Computed values

compound; symmetry; system; experiment; theory; remark; result
CuNiSb2; #164; -; -; r²SCAN; -; "ρ0λ within the basal plane 10.45 10⁻¹⁶ Ω m²; ρλ along the c-axis 15.81 10⁻¹⁶ Ω m²"
Co2NiAl; #123; -3% uniaxial strain parallel to [110]; -; GGA-PBEsol; -; softest optical mode frequency at q = 0 (negative if unstable) 189.8 cm⁻¹
BeZnO2; #122; -; -; GGA-PBEsol; -; average volume per atom 9.0 A^3/atom
CrAu2Pd; P4/mmm; -; -; GGA-PBEsol; -; "density of states N(E) averaged over approximately EF ± 0.4 eV 0.670 states/eV per atom; spin polarisation in the vicinity of the Fermi level 80.34 %; largest on-site spin moment 3.588 μ_B"
WTa2; #2; -; -; EAM (force field); without LO-TO splitting; maximum zone-center phonon frequency (no LO-TO splitting) 191 cm⁻¹
Mg2CaBN3; P63/mmc; -; -; GGA-PBEsol; -; density of states N(E) averaged over approximately EF ± 0.4 eV 0.204 states/eV per atom
zinc-blende BeS; F-43m; +1% uniaxial strain along [001]; unstrained BeS (F-43m): band gap = 5.5 eV; HSE; -; calculated energy band gap 4.11 eV
FrCdCl3; #221; -; -; LAK; -; average volume per atom 30.2 A^3/atom
K2PbCl6 (potassium hexachloroplumbate(IV)); #164; -; -; optB86b-vdW; -; E_form -1.46 eV atom⁻¹
Rb3Au2I; Immm; -; -; r²SCAN; -; calculated energy band gap 3.15 eV
PtPd2Cd; P4/mmm; -; -; PET-OMAD-S (machine-learned potential); -; "stiffness matrix element C44 88.37 GPa; Poisson's ratio from the Hill-averaged bulk and shear moduli 0.371; longitudinal sound speed in the polycrystalline material 4.144 km s⁻¹; polycrystalline transverse sound velocity 1.874 km s⁻¹; Debye characteristic temperature from elastic data 252.2 K"
CsRbAuCl; F-43m; -; -; PET-MAD-S 1.6+D3(BJ) (machine-learned potential); -; "longitudinal sound speed in the polycrystalline material 2.200 km s⁻¹; polycrystalline transverse sound velocity 1.295 km s⁻¹; Debye characteristic temperature from elastic data 131.4 K"
RbKMg2Sb2; #99; -; -; PET-OMat-S (machine-learned potential); -; "Voigt–Reuss–Hill shear modulus 13.02 GPa; modulus of elasticity (Hill average) 32.16 GPa; stiffness matrix element C11 48.56 GPa; stiffness matrix element C12 7.23 GPa; stiffness matrix element C13 11.74 GPa; stiffness matrix element C33 27.52 GPa"
Ca2MgTe3; #164; -; -; GGA-PBEsol; -; B0 43 GPa
La2Ti4CoIr3; #38; -; -; r²SCAN; -; E_form -0.69 eV atom⁻¹
Cd4SnSe3Te2; #160; -; -; GGA-PBEsol; -; average volume per atom 24.9 A^3/atom
CsRbMg2Bi2; #99; -; -; r²SCAN; -; calculated energy band gap 0.86 eV
HfCoNiSi3; R3m; +0.5% biaxial strain in the (0001) plane; -; SCAN; -; density of states N(E) averaged over approximately EF ± 0.2 eV 0.327 states/eV per atom
TiAg; #51; (010)-plane biaxial strain: +2.4%, cell clamped out of plane; -; HSE03; -; "density of states N(E) averaged over approximately EF ± 0.2 eV 0.673 states/eV per atom; spin polarisation in the vicinity of the Fermi level -3.11 %; largest on-site spin moment 1.335 μ_B; avg. in-plane stress (+ = tension) 5.189 GPa"
BaMg2Sb2; #139; -; BaMg2Sb2 (Al2CaSi2 type, P-3m1): density = 4.47 g/cm³ (X-ray density); r²SCAN; -; "density 4.605 g/cm3; ⟨dNN⟩ 3.056 angstrom; unit-cell edge length a 4.572 angstrom; unit-cell parameter c 14.82 angstrom; mean distance between the antimony site and the 4 closest atoms 2.875 angstrom"
HSbS2; #12; (010) in-plane biaxial strain of +1.6%; -; PBEsol+D3(BJ); -; "strain energy Es 1.866 meV per atom; avg. in-plane stress (+ = tension) 0.939 GPa"
Li2AcBSe2S2; Fmm2; -; -; r2SCAN+D3(BJ)-ATM; -; static dielectric constant ε0 11.1
LiH (lithium hydride); #160; (0001) in-plane biaxial strain of -1.5%; unstrained LiH (Fm-3m): electronic permittivity = 3.6 (low temperature), refractive index = 1.9847 (at 589.2 nm, 298 K, prism refraction); GGA-PBEsol; -; "softest optical mode frequency at q = 0 (negative if unstable) 225.8 cm⁻¹; direction-averaged optical dielectric constant 4.409; n_avg (long-wavelength limit, mean over directions) 2.100; refractive index difference ne − no 0.037"
BaSrAu2Si4P6; #6; -; -; HSE; -; "average nearest-neighbor distance around Ba (CN = 7) 3.323 angstrom; average nearest-neighbor distance around Sr (CN = 7) 3.284 angstrom"
Al2B5N6P; R3m; +3% biaxial strain in the (0001) plane, other dimensions held; -; PET-OMat-S (machine-learned potential); -; "strain energy Es 24.50 meV per atom; avg. in-plane stress (+ = tension) 15.31 GPa"
Mg2CdZnO4; #115; (001) in-plane biaxial strain of +2%; -; GGA-PBEsol; -; "strain energy Es 2.159 meV per atom; avg. in-plane stress (+ = tension) 1.356 GPa"
Ni4Ag; #12; -; -; PBEsol+SOC; -; "density of states N(E) averaged over approximately EF ± 0.4 eV 1.406 states/eV per atom; largest on-site spin moment 0.658 μ_B; magnitude of the largest atomic orbital magnetic moment 0.054 μ_B"
ordered Sn0.0625Ge0.75Si0.1875; #156; -; -; BEEF-vdW; -; average volume per atom 24.2 A^3/atom
Co2FeCu7; #6; -; -; AM05; doubtful: it includes the strain energy of another functional's geometry; CoCu4–CoFe4 mixing energy (R-3m endmembers as reference) 11.11 meV per atom
Sc6Os3RuAu2; #107; -; -; r2SCAN+SOC; -; E_form -0.68 eV atom⁻¹
MoB3 (molybdenum triboride); #166; (0001) in-plane biaxial strain of +0.8%; -; GGA-PBEsol; -; softest optical mode frequency at q = 0 (negative if unstable) 250.7 cm⁻¹
NbMo2W; #40; -; -; PET-OMat-S (machine-learned potential); -; B0 231 GPa